Within r²SCAN, Eu2BiO2 in I4/mmm, No. 139 is found to have a mass density of 7.99 g/cm³, a formation energy ΔE_cp relative to the most competing phases of 54 meV atom⁻¹, a cohesion energy of 4.88 eV per atom and a N(E_F) of 1.11 per eV per atom.
NaRuAs in P4/nmm, No. 129 was studied in r2SCAN+rVV10, where its heat of formation equals -0.47 eV per atom.
Within r2SCAN+rVV10, the (10-11) surface plane of platinum monoboride in P6_3/mmc, No. 194 is found to have a vacuum work function of 5.38 eV.
Within r2SCAN+rVV10, the (110) surface plane of AuInGa in F-43m, No. 216 is found to have a vacuum work function of 4.50 eV.
Within HSE06, CuGaI4 in I-4, No. 82 is found to have a calculated electronic band gap of 2.96 eV.
Within r²SCAN, ThPt6B2 in C2/m, No. 12 is found to have a heat of formation of -0.73 eV per atom.
α-zinc metaphosphate in C2/c, No. 15 was studied in r²SCAN, where its volume per atom equals 11.4 Å3/atom. Experimentally, it has a volume of 11.31 Å³/atom (diffraction).
RhPdCuSn in F-43m, No. 216 was studied in r²SCAN, where its net spin moment equals 0.00 μB/atom.
Sr3Be4N4Te in I4/mcm, No. 140 was studied in r²SCAN, where its heat of formation equals -1.33 eV per atom.
Within r²SCAN, La2ThPO4 in P2/m, No. 10 is found to have a net spin moment of 0.00 μB/atom.
Sc2GeBr2 in R-3m, No. 166 was studied in HSE06, where its calculated electronic band gap equals 0.32 eV.
sodium yttrium chloride in R-3, No. 148 was studied in r2SCAN+rVV10, where its calculated min. direct gap equals 5.87 eV.